Calculated properties

Q: What does OFR2 give for rock-salt TaN?
A: The average volume per atom is 11 Å3/atom.
Experiment gives TaN (P6/mmm) a volume of 11.28 Å³/atom (diffraction).

Task: estimate the PBEsol+SOC result for ZnPo (F-43m).
Answer: average volume per atom 32 Å3/atom
In experiments on it, the volume is 31.39 Å³/atom (diffraction).

Task: estimate the PBEsol+D3(BJ) result for Al1 Te1 (C2/m, #12).
Answer: calculated lowest direct bandgap 1.396 eV

Task: estimate the LDA result for C₁₄H₂₄N₂NiO₁₅P₄ (C2/c, #15) (+2% biaxial strain in the (001) plane, other dimensions held).
Answer: highest spin magnetic moment among all atomic sites 1.534 μB

Q: What does r²SCAN give for Cd3 Mg1 O6 Zn2 (Cm, #8)?
A: The average volume per atom is 14 Å3/atom.

Task: estimate the r²SCAN+D3(BJ) result for Ag2 Cl6 Ti1 (R3̄, #148) (on the lattice of Ag2ZrCl6).
Answer: bulk modulus B_0 14 GPa

Q: What does PBEsol give for Ag1 Sc1 Se2 (Ama2, #40)?
A: The conduction-band effective mass is 3.28 m₀.

Q: What does r²SCAN give for Cl1 Cs2 I3 Zn1 (Immm, #71)?
A: The average volume per atom is 41 Å3/atom.